Calculated properties

At the PBEsol level, InAl3N2P2 in P3m1 shows a N(E) within ~0.2 eV of EF of 0.100 states/eV per atom, a GH of 45.99 GPa, a modulus of elasticity (Hill average) of 120.6 GPa, an elastic stiffness coefficient c11 of 157.8 GPa, an elastic stiffness coefficient c12 of 70.21 GPa and an elastic stiffness coefficient c13 of 69.71 GPa.

At the PBEsol level, Ag2AsS3 in Imm2 (-3% biaxial strain in the (100) plane) shows a mean in-plane stress (negative in compression) of -2.609 GPa.

According to HSEsol, Pt₃Ir₆ZrHf₂ in C2/m, monoclinic (+1.5% biaxial strain in the (001) plane, other dimensions held) has a N(E) within ~0.4 eV of EF of 0.331 states/eV per atom, an E(ε) − E(0) of 15.55 meV per atom and a mean in-plane stress (negative in compression) of 10.52 GPa.

At the PET-OMat-S (machine-learned potential) level, Ru2AgGa4 in I4/mmm shows an elastic stiffness coefficient c44 of 57.41 GPa and a Poisson's ratio from the Hill-averaged bulk and shear moduli of 0.358.

At the HSE06+D3(BJ) level, Pt₂S₃Te in P3m1, trigonal (-1.5% biaxial strain in the (0001) plane) (remark: doubtful: it relaxed to a cell whose proportions differ from the given one's by over 8%) shows a calculated VBM–CBM gap of 0.0 eV.

According to r2SCAN, V6B3C in Amm2 has a formation energy from the elements of -0.7 eV per atom.

At the SCAN+rVV10 level, 2H-GaAs shows a V/N of 22 Å³ per atom. In the lab, GaAs (F-43m) shows a volume of 22.59 Å³/atom (diffraction).

At the PBEsol level, InRh₂Fe in P4/mmm, tetragonal (at 12 GPa) shows a V/N of 14 Å³ per atom.

According to PBEsol, CuPdSrGe₂ in I4̄m2, tetragonal has a N(E) within ~0.2 eV of EF of 0.471 states/eV per atom, a GH of 35.84 GPa, a modulus of elasticity (Hill average) of 94.47 GPa, an elastic stiffness coefficient c11 of 150.2 GPa, an elastic stiffness coefficient c12 of 40.09 GPa and an elastic stiffness coefficient c13 of 66.54 GPa.

According to r2SCAN, InAl₂Ir₃Ru₃Zr₃ in Imm2, orthorhombic has an average distance between In and its 8 nearest neighbours of 2.799 Å.

At the PBEsol level, GaSi₃C₃N in Pm, monoclinic shows a calculated Eg (direct) of 3.060 eV.

According to r2SCAN, PdNiAs in P-62m (remark: without LO-TO splitting) has an ω_max(Γ) of 242 1/cm.

At the GW (G₀W₀@HSE06) level, Al₅PAs₄ in I4̄m2, tetragonal shows a calculated Eg (direct) of 2.193 eV.

At the HSE06 level, ZnAu in P4/nmm, tetragonal shows a V/N of 16 Å³ per atom. In the lab, ZnAu (Pm-3m) shows a volume of 15.48 Å³/atom (diffraction).

According to PET-OMat-S (machine-learned potential), TiZnCs₂Te₄ in I4̄2m, tetragonal has a GH of 6.61 GPa, a modulus of elasticity (Hill average) of 17.26 GPa, an elastic stiffness coefficient c11 of 24.33 GPa, an elastic stiffness coefficient c12 of 10.40 GPa, an elastic stiffness coefficient c13 of 6.12 GPa and an elastic stiffness coefficient c33 of 41.35 GPa.

At the optB88-vdW level, Hf3Sc3Ru4Ga2 in I4/mmm shows a calculated VBM–CBM gap of 0.0 eV.